DFT results

Hf5TiS6 in P-62m (+2% biaxial strain in the (0001) plane, other dimensions held) was studied in hybrid DFT (HSE06), where its density of states within about 0.4 eV of the Fermi energy equals 0.089 states/eV per atom, its energy difference ΔE with respect to the unstrained lattice equals 14.23 meV atom⁻¹ and its avg. in-plane stress (+ = tension) equals 6.544 GPa.
BAl3P3Sb in Amm2 was studied in DFT (r2SCAN), where its lowest zone-center optical phonon frequency (negative if imaginary) equals 90.32 cm-1.
Ca4BiTeSBr in I-4m2 was studied in revM06 (remark: doubtful: it includes the strain energy of another functional's geometry), where its formation energy referenced to the I4/mmm phases of Ca4BiTe2Br and Ca4BiS2Br equals 3.035 meV atom⁻¹.
Within DD-r2SCANH, Sc2InAlN4 in R3m (+1.5% biaxial strain in the (0001) plane) is found to have a theoretical VBM–CBM gap of 2.09 eV.
Mo2Cu3Ag3 in Amm2 (at the lattice parameters of Mo2Ru3Ag3) was studied in r2SCAN+SOC, where its theoretical VBM–CBM gap equals 0.00 eV.
Within DFT (r2SCAN), foordite SnNb2O6 (-4.5% biaxial strain in (001), no Poisson relaxation) is found to have an energy difference ΔE with respect to the unstrained lattice of 52.89 meV atom⁻¹ and an avg. in-plane stress (+ = tension) of -15.95 GPa.
Within DFT (r2SCAN), In2SnPb in I-4m2 (+2% uniaxial deformation along [010], cell otherwise fixed) is found to have a lowest zone-center optical phonon frequency (negative if imaginary) of 42.53 cm-1.
As measured, YIr (Pm-3m) has a volume of 19.65 Å³/atom (diffraction). Within HSE03, YIr in P63/mmc (remark: doubtful: it relaxed to a cell whose proportions differ from the given one's by over 8%) is found to have a volume per atom of 22.4 Å³ per atom.
Within DFT (PBEsol), K2MgGeO4 in I-4 (remark: without LO-TO splitting) is found to have an ω_max(Γ) of 762 cm-1.
BS in Fmm2 (at the lattice parameters of BSe) was studied in HSE06+D3, where its theoretical minimum direct band gap equals 3.709 eV.
Within DFT (PBEsol), Ca2MgS3 in Immm is found to have a transverse acoustic velocity v_T in polycrystalline form of 4.000 km/s and a Debye temperature derived from elastic moduli of 480.3 K.
Within LDA+SOC, Mg4VO5 in I4/m (remark: not the ground state) is found to have a magnetization M of 0.30 μB/atom.
Within HSE06+D3(BJ), Mo4S5Se3 in Cm is found to have a theoretical minimum direct band gap of 1.782 eV.
Ni2Ga2Ge in C2/m was studied in DFT (PBEsol), where its density of states within about 0.4 eV of the Fermi energy equals 0.306 states/eV per atom.
Measurements on Al2O3 (α, R-3c) find a band gap of 8.8 eV (direct). Al2O3 in R3m was studied in DFT (PBEsol), where its theoretical VBM–CBM gap equals 4.06 eV.
Within DFT (PBEsol), NiSnO3 in R-3 is found to have a magnetization M of 0.40 μB/atom.
ScGaAl2N4 in Cmmm was studied in DFT (r2SCAN) (remark: without LO-TO splitting), where its ω_max(Γ) equals 763 cm-1.
Within PET-OMAD-S (machine-learned potential), sylvanite (AuAgTe4) is found to have a heat of formation of -0.05 eV/atom.
Ba3O2Se in P-3m1 was studied in DFT (PBEsol), where its volume per atom equals 24.7 Å³ per atom.
Ta4GaAlC2 in P-6m2 was studied in PET-OMat-S (machine-learned potential), where its elastic constant C44 equals 130.0 GPa, its VRH Poisson's ratio equals 0.264, its polycrystalline longitudinal elastic wave velocity v_l equals 5.193 km/s, its transverse acoustic velocity v_T in polycrystalline form equals 2.942 km/s and its Debye temperature derived from elastic moduli equals 399.4 K.
Within DFT (PBEsol), BaCdOS in P63mc is found to have a volume per atom of 23.2 Å³ per atom.
SrBaF4 in R-3m was studied in PET-MAD-S 1.6 (machine-learned potential), where its bulk modulus B_0 equals 66 GPa.
Within WC, Na3AuSe2 in R-3c is found to have a theoretical minimum direct band gap of 2.454 eV.
Within DFT (r2SCAN), ZnCd4S4Te in I-4 is found to have a ρ_calc of 4.982 g/cm^3, a mean NN distance of 2.477 Å, a unit cell dimension a of 9.330 Å, a unit-cell edge length c of 5.903 Å and an average Cd-site bond length (4 nearest neighbors) of 2.616 Å.
Sc4SnC2Sb in P-6m2 was studied in DFT (PBEsol), where its Hill shear modulus equals 68.39 GPa, its aggregate Young's modulus Y (VRH) equals 168.0 GPa, its elastic constant C11 equals 205.3 GPa, its elastic constant C12 equals 62.18 GPa, its elastic constant C13 equals 48.58 GPa and its elastic constant C33 equals 200.0 GPa.
Within r2SCAN+D3(BJ), TlBiCl6 in P312 (remark: without LO-TO splitting) is found to have an ω_max(Γ) of 250 cm-1.
Zr8Fe3Ni in P422 was studied in DFT (PBEsol), where its heat of formation equals -0.21 eV/atom.
Within DFT (PBEsol), CsLi2RhCl6 in R-3 is found to have a volume per atom of 26.5 Å³ per atom.
Mg3ZrTi2Pd6 in Immm was studied in vdW-DF2, where its heat of formation equals -0.66 eV/atom.
Within DFT (PBEsol), Cd6SSe2Te3 in Pm is found to have a heat of formation of -0.47 eV/atom.
Within HSE12s, MgRh5 in R32 ((0001) biaxial strain, ε = -2.4%) is found to have a volume per atom of 13.3 Å³ per atom.
Within hybrid DFT (HSE06), BaZn2AlSn in Fmm2 is found to have a density of states within about 0.4 eV of the Fermi energy of 0.286 states/eV per atom.